Simulation summary

## Hf₂CN in I4₁/amd
HSE12s+SOC results
electronic DOS in a window of about ±0.2 eV centered on the Fermi energy: 0.171 states/eV per atom

## Al₂NP in Pmc2₁
GGA-PBEsol results
lowest zone-center optical phonon frequency (negative if imaginary): 130.3 1/cm

## BeZnSe₂ in Pmc2₁
GGA-PBEsol results
lowest zone-center optical phonon frequency (negative if imaginary): 60.01 1/cm
average κL at 300 K: 18.55 W/m·K
isotropic average of the lattice thermal conductivity tensor at 300 K in the absence of isotopic disorder: 20.17 W/m·K

## MgHfZnGa in Pmmm, +2.25% biaxial strain in the (010) plane
HSE results
lowest zone-center optical phonon frequency (negative if imaginary): 117.0 1/cm

## chalcopyrite-type BeSiP₂
GGA-PBEsol results
remark: without LO-TO splitting
highest Γ-point phonon frequency: 606 1/cm

## SnSi₃O₈ in Pmmm
r²SCAN+rVV10 results
reciprocal of the direction-averaged inverse hole effective mass: 1.378 m_0

## NaO₂Cl in Cmcm
r²SCAN+D4 results
reciprocal of the direction-averaged inverse hole effective mass: 2.074 m_0

## Ba3Al2 in P-3m1
HSE results
calculated energy band gap: 0.0 eV

## LuH2O2Cl in P21/m
r²SCAN results
V/N: 11 A^3/atom
expt.: volume = 11.46 Å³/atom (140 K, diffraction)

## In2Ga5N4As3 in Cm
optB86b-vdW results
electronic DOS in a window of about ±0.4 eV centered on the Fermi energy: 0.079 states/eV per atom

## TiRuCoGa in F-43m
SevenNet-0 (machine-learned potential) results
B0: 203 GPa

## In₃GaP₃As in Cm, biaxially strained by -1.2% in the (001) plane
HSE results
calculated direct band gap: 1.171 eV
E_strain: 2.779 meV/atom
average in-plane normal stress (+ tensile, − compressive): -1.503 GPa

## delafossite AgAlO2 in R-3m, at 3 GPa
GGA-PBEsol results
Voigt–Reuss–Hill shear modulus: 65.29 GPa
modulus of elasticity (Hill average): 175.2 GPa
c11: 323.5 GPa
c12: 94.27 GPa
c13: 82.34 GPa

## V₂RhC in R3m
DFT-LDA results
electronic DOS in a window of about ±0.2 eV centered on the Fermi energy: 0.736 states/eV per atom
Fermi velocity averaged over the Fermi surface: 2.899 10⁵ m/s

## Ba2Ag5BiSe2S4 in C2/m
r²SCAN results
reciprocal of the direction-averaged inverse hole effective mass: 1.002 m_0
highest zone-center phonon frequency of the computed cell: 301.6 1/cm
enthalpy of mixing ΔH_mix from the C2/m end members Ba₂Ag₅BiS₆ and Ba₂Ag₅BiSe₆: 3.911 meV/atom

## In₄Al₂PSb₅ in P3m1, biaxially strained by +3% in the (0001) plane
GGA-PBEsol results
remark: without LO-TO splitting
highest Γ-point phonon frequency: 312 1/cm

## InGa₂As₂Sb in P3m1
HSE results
calculated energy band gap: 0.0 eV

## Zr4AuCu in Cmmm
MACE-MPA-0 (machine-learned potential) results
Voigt–Reuss–Hill shear modulus: 40.33 GPa
modulus of elasticity (Hill average): 108.6 GPa
polycrystalline Poisson's ratio ν (Hill average): 0.347
vL (polycrystal): 4.504 km s⁻¹
S-wave velocity of the polycrystalline material: 2.182 km s⁻¹
θD^el: 267.1 K

## Sc3In3Sn2GeAl3 in P-1
r²SCAN+SOC results
remark: doubtful: it includes the strain energy of another functional's geometry
enthalpy of mixing ΔH_mix from the Pmmm end members ScInSnAl and ScInGeAl: 5.102 meV/atom

## Ba₂NF in R-3m, under 4 GPa
r²SCAN results
calculated direct band gap: 1.038 eV

## Ca2CoNiN2 in Pmmm
DFT-LDA results
V/N: 14 A^3/atom

## TaS in P-6m2
PET-OMAD-S (machine-learned potential) results
Voigt–Reuss–Hill shear modulus: 74.29 GPa
modulus of elasticity (Hill average): 197.9 GPa
c11: 245.8 GPa
c12: 154.9 GPa
c13: 165.4 GPa
c33: 323.8 GPa

## TiMoC₂ in R3m
r²SCAN results
lattice constant a: 3.005 Å
c-axis lattice parameter: 15.75 Å
crystallographic density Dx: 6.788 g cm⁻³
mean nearest-neighbor separation: 2.146 Å

## RhAl₅ in P-62m
r²SCAN results
crystallographic density Dx: 4.422 g cm⁻³
mean nearest-neighbor separation: 2.712 Å
lattice constant a: 4.803 Å
c-axis lattice parameter: 4.469 Å
mean distance between the rhodium site and the 12 closest atoms: 2.745 Å